Calculated properties

Calculations on Na2CoF6 (Fm-3m) with DFT (PBEsol) (remark: doubtful) yield an enthalpy of formation of -2.16 eV atom⁻¹.
Calculations on HfZr2Zn3 (I4/mmm) with DFT (PBEsol) yield an enthalpy of formation of -0.27 eV atom⁻¹.
Calculations on TaRhAuZn (I-4m2) with PET-OMat-S (machine-learned potential) yield an enthalpy of formation of -0.24 eV atom⁻¹.
Calculations on CBrAs (R3m) with RPA@r2SCAN yield an enthalpy of formation of 0.94 eV atom⁻¹.
With rVV10, we obtain for C20H8F2Mn2O8S2 (P-1) an enthalpy of formation of -0.53 eV atom⁻¹.
Calculations on SrMg2Li6 (Immm) with MACE-MPA-0 (machine-learned potential) yield an enthalpy of formation of 0.06 eV atom⁻¹.
With r2SCAN meta-GGA, we obtain for LaIr2GaSi (I4mm) an enthalpy of formation of -1.00 eV atom⁻¹.
With DFT (PBEsol), we obtain for AuSbTe (C2/m) an enthalpy of formation of -0.05 eV atom⁻¹.
Calculations on PdIn (P6/mmm) with MACE-MPA-0 (machine-learned potential) yield an enthalpy of formation of -0.49 eV atom⁻¹. Measurements on PdIn (Pm-3m) find a formation enthalpy of -122.8 kJ/mol (powder, 320 K, liquid-tin solution calorimetry).
Calculations on Mo2Mn2FeCoGa2 (P-4m2) with DFT (PBEsol) yield an enthalpy of formation of -0.11 eV atom⁻¹.
With HSE06 hybrid DFT, we obtain for Y3ScGeBiTe2 (Pm) an enthalpy of formation of -1.32 eV atom⁻¹.
Calculations on CaLa3Pt2Si2 (Cm) with HSE06 hybrid DFT (remark: doubtful: it includes the strain energy of another functional's geometry) yield an enthalpy of formation of -0.97 eV atom⁻¹.
With DFT (PBEsol), we obtain for TaTiCoIn (P4mm) an enthalpy of formation of -0.16 eV atom⁻¹.
With r2SCAN meta-GGA, we obtain for CsRbMgFeH6 (P3m1) an enthalpy of formation of -0.29 eV atom⁻¹.
Calculations on RbCuCaS2 (Cmme) with DFT (PBEsol) yield an enthalpy of formation of -1.18 eV atom⁻¹.
With DFT (PBEsol), we obtain for LuIrAl (P-62m) an enthalpy of formation of -0.92 eV atom⁻¹.